{"formula": "Fe3Ru", "sg": "P6_3/mmc, No. 194", "xc": "r2SCAN", "density of electronic states g(E) within roughly 0.4 eV on either side of the Fermi level [states/eV per atom]": 1.119}
{"formula": "KNaYb2Se4", "sg": "P-3m1", "case": "2 + 2 superlattice", "xc": "HSE06", "density ρ [g/cm3]": 5.657, "average nearest-neighbor distance [Å]": 2.911, "lattice parameter a [Å]": 4.077, "unit cell dimension c [Å]": 29.53, "average distance from Na to its 6 nearest neighbors [Å]": 3.072, "average distance from K to its 6 nearest neighbors [Å]": 3.289}
{"formula": "sodium metagermanate", "sg": "Cmc2_1, No. 36", "xc": "SOGGA", "volume per atom [Å³ per atom]": 14, "observed": "volume 13.83 Å³/atom (diffraction)"}
{"formula": "Cr4AsP", "sg": "P4/mmm", "case": "1 + 1 superlattice", "xc": "HSE06", "remark": "not the ground state", "density of electronic states g(E) within roughly 0.4 eV on either side of the Fermi level [states/eV per atom]": 0.300, "spin polarisation near the Fermi level [%]": -41.85, "maximum site-projected spin moment [Bohr magnetons]": 3.104}
{"formula": "CrFe2Co", "sg": "I-4m2, No. 119", "xc": "vdW-DF2", "remark": "doubtful: it includes the strain energy of another functional's geometry", "formation energy from the elements [eV atom⁻¹]": 0.1}
{"formula": "CaCe3Se4", "sg": "Cmmm, No. 65", "xc": "PBEsol", "volume per atom [Å³ per atom]": 25}
{"formula": "SrLiBiTe3", "sg": "P2_1/m, No. 11", "xc": "r2SCAN", "average electron effective mass [m_0]": 0.23}
{"formula": "Al6BiSbTe4", "sg": "P4/mmm, No. 123", "case": "superlattice with 1/1 periodicity", "xc": "PBEsol", "volume per atom [Å³ per atom]": 24}
{"formula": "Sr2Zn2In4SnPb", "sg": "P4mm, No. 99", "case": "superlattice with 1/1 periodicity", "xc": "PBEsol", "formation energy from the elements [eV atom⁻¹]": -0.3}
{"formula": "Ru2NiPt8Au", "sg": "Pmm2", "case": "1 + 1 superlattice", "xc": "HISS", "net magnetization [μB/atom]": 0.8}
{"formula": "Ag2CuNiIn4", "sg": "P-6m2, No. 187", "case": "superlattice with 2/2 periodicity", "xc": "HSE12", "volume per atom [Å³ per atom]": 19}
{"formula": "NbNi2", "sg": "Immm, No. 71", "xc": "r2SCAN", "computed band gap [eV]": 0.0}
{"formula": "Ti4CrWAl2Ga2", "sg": "Pm, No. 6", "case": "superlattice with 4/4 periodicity", "xc": "PBEsol", "remark": "doubtful: differences from other cells or methods may come from unequal k-meshes, smearings or other settings", "net magnetization [μB/atom]": 0.2}
{"formula": "Hf4GaGe", "sg": "P4/nbm, No. 125", "case": "superlattice with 1/1 periodicity", "xc": "PET-MAD-S 1.6 (machine-learned potential)", "volume per atom [Å³ per atom]": 19}
{"formula": "CaYS2", "sg": "P4/mmm, No. 123", "xc": "r2SCAN", "volume per atom [Å³ per atom]": 22}
{"formula": "Ir3Ge2", "sg": "P-3m1, No. 164", "xc": "PET-OMat-S (machine-learned potential)", "volume per atom [Å³ per atom]": 16}
{"formula": "Cu3FeSe2S2", "sg": "P-42m, No. 111", "case": "superlattice with 2/2 periodicity", "xc": "r2SCAN", "net magnetization [μB/atom]": 0.4}
{"formula": "Zr3AlB", "sg": "Pm-3m", "xc": "r2SCAN", "volume per atom [Å³ per atom]": 20}
{"formula": "Pt2Pd2SiGe", "sg": "P4mm, No. 99", "case": "superlattice with 1/1 periodicity", "xc": "r2SCAN", "density of electronic states g(E) within roughly 0.4 eV on either side of the Fermi level [states/eV per atom]": 0.200}
{"formula": "TiTaV2Ge2", "sg": "P4mm", "xc": "PBEsol", "density of electronic states g(E) within roughly 0.4 eV on either side of the Fermi level [states/eV per atom]": 0.531}
{"formula": "Cd2HfAlPd4", "sg": "P4/mmm, No. 123", "case": "superlattice with 1/1 periodicity", "xc": "rSCAN", "density of electronic states g(E) within roughly 0.4 eV on either side of the Fermi level [states/eV per atom]": 0.434}
{"formula": "B2 MnRh", "xc": "r2SCAN", "computed band gap [eV]": 0.0}
{"formula": "Hf2Zr2C2SeS", "sg": "P-6m2, No. 187", "case": "superlattice with 1/1 periodicity", "xc": "N12", "density of electronic states g(E) within roughly 0.4 eV on either side of the Fermi level [states/eV per atom]": 0.208}
{"formula": "Ba6SnGeO2", "sg": "Pmma, No. 51", "case": "superlattice with 2/2 periodicity", "xc": "BLYP+D3", "remark": "doubtful: it includes the strain energy of another functional's geometry", "formation energy from the elements [eV atom⁻¹]": -1.7}
{"formula": "Sb2S2Te", "case": "isolated sheet, parallel bilayer, S-on-Te stacking", "xc": "TASK", "computed direct gap Eg,dir [eV]": 1.587}
{"formula": "Mg2Ga2S5", "case": "isolated sheet, bilayer, 0° twist, S over deeper-lying S", "xc": "HISS", "E_vac − E_VBM [eV]": 6.5}
{"formula": "Rh2Ag", "sg": "P-3m1, No. 164", "xc": "HSE06", "second-order elastic constant C33 [GPa]": 299.4, "second-order elastic constant C44 [GPa]": 54.78, "Voigt-Reuss-Hill Poisson ratio ν_VRH": 0.309, "aggregate compressional wave velocity VP [km/s]": 4.991, "isotropic aggregate VS [km/s]": 2.623, "elastic-constant Debye temperature TD [K]": 356.0}
{"formula": "CoPdGe2", "sg": "P21/c", "case": "2 + 2 superlattice", "xc": "r2SCAN", "average distance from Pd to its 10 nearest neighbors [Å]": 2.707, "average distance from Co to its 10 nearest neighbors [Å]": 2.582}
{"formula": "Cd2C3", "sg": "C2/m, No. 12", "xc": "PBEsol", "formation energy from the elements [eV atom⁻¹]": 0.9}
{"formula": "La2Au2AlInGa4", "sg": "Pmm2, No. 25", "case": "superlattice with 2/2 periodicity", "xc": "r²SCAN+SOC", "remark": "doubtful: it includes the strain energy of another functional's geometry", "formation energy from the elements [eV atom⁻¹]": -0.7}
{"formula": "HfTiCu3", "sg": "P4mm, No. 99", "case": "superlattice with 1/1 periodicity", "xc": "PBEsol", "density ρ [g/cm3]": 9.620, "average nearest-neighbor distance [Å]": 2.602, "lattice parameter a [Å]": 3.180, "unit cell dimension c [Å]": 14.24, "average distance from Ti to its 10 nearest neighbors [Å]": 2.704, "average distance from Hf to its 10 nearest neighbors [Å]": 2.791}
{"formula": "Hf3Te2Se", "sg": "R32, No. 155", "xc": "HSE06", "computed band gap [eV]": 0.0}